Simulation summary

Task: estimate the PBEsol result for a neutral Mn-on-Si antisite defect (MnSi) in CaMnSi in P4/nmm, No. 129 (24-atom supercell, elemental reference states) (remark: doubtful).
Answer: ΔEf 2.32 eV

Experiment gives SbO2 (C2/c) a volume of 12.66 Å³/atom (diffraction).
Task: estimate the MACE-MPA-0 (machine-learned potential) result for beta-diantimony tetroxide in C2/c, No. 15.
Answer: average volume per atom 13.8 Å³/atom

Q: What does PBE+D3(BJ) give for a GeSi2N4(010) slab in P2_1/m, No. 11 (d_slab = 4.4 Å)?
A: The electron affinity is 5.17 eV.

Task: estimate the r2SCAN result for a sheet of ZnPbCl6.
Answer: valence band maximum below the vacuum level 8.35 eV

As measured, CuI (F-43m) has an ionisation energy of 5.2 eV.
Q: What does LDA give for an ultrathin sheet of copper iodide-V (thickness of 5 layers)?
A: The valence band maximum below the vacuum level is 4.77 eV.

Task: estimate the r2SCAN result for Mg4Cd3O7 in C2/m.
Answer: calculated electronic band gap 1.64 eV

Q: What does r²SCAN+D4 give for Cu substituting for Mg in MgZn3O4 in P3m1 (1 in 4) (remark: doubtful: it includes the strain energy of another functional's geometry)?
A: The ΔE_sub is 5.15 eV.

Task: estimate the vdW-DF result for C-site Cl (ClC) in Ti4C3N in Pm-3m, No. 221 (on 1 of 12 sublattice sites) (remark: doubtful: it includes the strain energy of another functional's geometry).
Answer: ΔE_sub 1.22 eV

Task: estimate the SevenNet-l3i5 (machine-learned potential) result for a HfTiSi2(010) slab in P2_1/m, No. 11 (d_slab = 3.7 Å).
Answer: γ_surf 1.97 J/m²

Task: estimate the PBEsol result for InGa3AlBP6 in P1.
Answer: mh* (harmonic average over directions) 0.254 m0, G_VRH 54.03 GPa, VRH Young's modulus 135.0 GPa, maximum zone-centre phonon frequency ω_max of the modelled cell 633.2 cm⁻¹, mixing energy relative to InGa3Al2P6 and InGa3B2P6 in the C2 structure 12.21 meV atom⁻¹ and Poisson's ratio (Voigt–Reuss–Hill average) 0.250

Q: What does PBE give for a neutral Ge vacancy (VGe) in GeSi3C3Sn in P3m1, No. 156 (biaxially strained by -1.5% in the (0001) plane (ordered-cell indices), supercell of 32 atoms, chemical potentials of the pure elements) (remark: doubtful: it includes the strain energy of another functional's geometry)?
A: The ΔEf is -3.18 eV.

Q: What does PBEsol give for a fcc platinum(110) slab (d_slab = 12.5 Å)?
A: The electronic DOS in a window of about ±0.2 eV centered on the Fermi energy is 1.807 states/eV per atom.

Task: estimate the rigid-ion Morse (force field) result for the (001) surface of GeO2 in I41/amd (11.4 Å film).
Answer: γ_surf 1.64 J/m²

Q: What does PBEsol give for a L21 CrFe2Al(110) slab (d_slab = 5.9 Å) (remark: doubtful)?
A: The average nearest-neighbor distance ⟨dNN⟩ is 2.392 Å, the slab thickness between the outermost nuclei is 4.546 Å and the closest atom–atom distance is 2.367 Å.

Task: estimate the PBEsol result for Pt3CuAl4 in R3, No. 146.
Answer: elastic modulus C33 269.7 GPa, elastic modulus C44 63.71 GPa and Poisson's ratio (Voigt–Reuss–Hill average) 0.340

Q: What does PBE give for a neutral Te vacancy (VTe) in a sheet of HfSeTe (calculated in a cell of 48 atoms)?
A: The calculated E_LUMO − E_HOMO is 0.000 eV.